Computed values

Task: estimate the DFT-PBEsol result for BaSn [P4/mmm].
Answer: formation energy -0.6 eV/atom

Q: What does DFT-PBEsol give for MgMnSi [P4/nmm, tetragonal] (-1.2% uniaxial strain along [001])?
A: The energy relative to the unstrained structure is 1.014 meV/atom and the uniaxial stress (+ tensile, − compressive) is -1.771 GPa.

Q: What does vdW-DF give for pyrochlore Lu2V2O7 [Fd-3m] (spins alternating (001) planes)?
A: The total magnetic moment per atom is 0.0 μB per atom.
As measured, Lu2V2O7 (Fd-3m) has a net moment of 0.176 μB/atom (at 5 K, by magnetisation measurements, on a polycrystal).

Q: What does rVV10 give for C6H14N4O6 [P21/c] (+4.5% biaxial strain in the (100) plane, other dimensions held)?
A: The calculated Eg is 3.0 eV.

Task: estimate the BEEF-vdW result for SnZr2 [P63/mmc, hexagonal] (remark: doubtful: it includes the strain energy of another functional's geometry).
Answer: formation energy -0.4 eV/atom

Task: estimate the DFT (LDA) result for Mg2GaN [R-3m].
Answer: atomic volume 15 Å³ per atom

Q: What does PBEsol+DMFT give for CoGeF4 [Pmn21]?
A: The largest persistent d-electron local moment in the paramagnet is 2.936 μB and the instantaneous d-shell moment (maximum over sites) is 2.947 μB.

Q: What does DFT-PBEsol give for Nb3VAs4Te4 [C2] (at 2 GPa)?
A: The average DOS within approximately ±0.4 eV of the Fermi level is 0.749 states/eV per atom and the maximum spin magnetic moment on a single atom is 0.000 μB.

Task: estimate the DFT-PBEsol result for Cu3Pd4Sn2 [C2/m, monoclinic] (+1% biaxial strain in the (100) plane).
Answer: atomic volume 15 Å³ per atom

Q: What does TASK give for Cl5Sb [P63/mmc, hexagonal] (at 1.5 GPa) (remark: doubtful)?
A: The hole effective mass (harmonic mean over directions) is 3.817 m0.

Task: estimate the DFT (r2SCAN) result for La3CuSnSe7 [P63].
Answer: formation energy -1.7 eV/atom

Q: What does PET-OMAD-S (machine-learned potential) give for Fe2P-type Pd2Si (+2% biaxial strain in the (10-10) plane)?
A: The atomic volume is 14 Å³ per atom.
In the lab, unstrained Pd2Si (P-62m) shows a volume of 13.94 Å³/atom (diffraction).

Q: What does DFT (r2SCAN) give for AlAs2B5N4 [R3, rhombohedral]?
A: The calculated Eg is 2.2 eV.

Q: What does hybrid DFT (HSE06) give for PbGeSi4N8 [I-4] (+3% shear strain between [100] and [001]) (remark: doubtful)?
A: The hole effective mass (harmonic mean over directions) is 1.374 m0.

Q: What does TASK give for O8SSeTe2 [Cm, monoclinic] (+1% uniaxial strain along [010])?
A: The calculated direct band gap is 4.022 eV.

Task: estimate the HSE06+D3(BJ) result for CS2 [P-3m1, trigonal].
Answer: calculated Eg 0.0 eV

Task: estimate the GW (G0W0 from HSE06) result for Cd2S5TeZn4 [P3, trigonal].
Answer: calculated Eg 3.1 eV

Task: estimate the PET-OMat-S (machine-learned potential) result for Ni5CuIn9 [P31m].
Answer: elastic stiffness coefficient c44 45.58 GPa, Poisson's ratio νH in the Hill approximation 0.289, isotropic aggregate VP 4.142 km/s, polycrystalline shear wave velocity 2.255 km/s and Debye temperature ΘD from the average sound velocity 283.6 K

Q: What does hybrid DFT (HSE06) give for NiTa3W2 [P4/mmm, tetragonal] (+6.75% shear strain between [001] and [100])?
A: The calculated Eg is 0.0 eV.

Q: What does hybrid DFT (HSE06) give for Hg3PbS2Se2 [Cmm2]?
A: The calculated Eg is 1.1 eV.

Q: What does PET-OMat-S (machine-learned potential) give for Y4ScP5 [I4/m]?
A: The elastic stiffness coefficient c44 is 43.42 GPa, the Poisson's ratio νH in the Hill approximation is 0.227, the isotropic aggregate VP is 6.169 km/s, the polycrystalline shear wave velocity is 3.664 km/s and the Debye temperature ΘD from the average sound velocity is 430.9 K.

Task: estimate the rVV10 result for MgSn2Cl6 [C2/m].
Answer: B0 22 GPa

Q: What does DFT-PBEsol give for CaNaAuGeS4 [C2] (-3% biaxial strain in the (010) plane)?
A: The effective mass of electrons is 0.52 m0.

Task: estimate the DFT-PBEsol result for Fe4Co3Ni [I4/mmm] (on the lattice of Fe4Ir3Ni).
Answer: total magnetic moment per atom 2.0 μB per atom

Q: What does hybrid DFT (HSE06) give for PbO2 [Fm-3m] (at 3 GPa)?
A: The atomic volume is 12 Å³ per atom.
As measured, PbO2 (P42/mnm) at ambient pressure has a volume of 13.88 Å³/atom (diffraction).

Q: What does DFT-PBEsol give for Au2InSn [Pmmn, orthorhombic] (started as Pmmn)?
A: The average DOS within approximately ±0.2 eV of the Fermi level is 0.324 states/eV per atom.

Q: What does PET-MAD-S 1.6 (machine-learned potential) give for V4Pt5Pd [P4/mmm]?
A: The B0 is 224 GPa.

Q: What does hybrid DFT (HSE06) give for Co3GaGe2 [P6/mmm, hexagonal]?
A: The calculated Eg is 0.0 eV.

Task: estimate the DFT (LDA) result for ordered InAs0.875Sb0.125 [P-4m2, tetragonal] (remark: doubtful: it includes the strain energy of another functional's geometry).
Answer: formation energy -0.2 eV/atom

Q: What does rMS-RPBEl give for Be2Ge [Fm-3m, cubic]?
A: The average DOS within approximately ±0.2 eV of the Fermi level is 0.090 states/eV per atom.

Q: What does evGW0@r2SCAN give for Li2MoSe4 [Fd-3m, cubic]?
A: The calculated Eg is 1.4 eV.

Q: What does rMS-RPBEl give for Pt3Ag5 [R-3m]?
A: The formation energy is 0.0 eV/atom.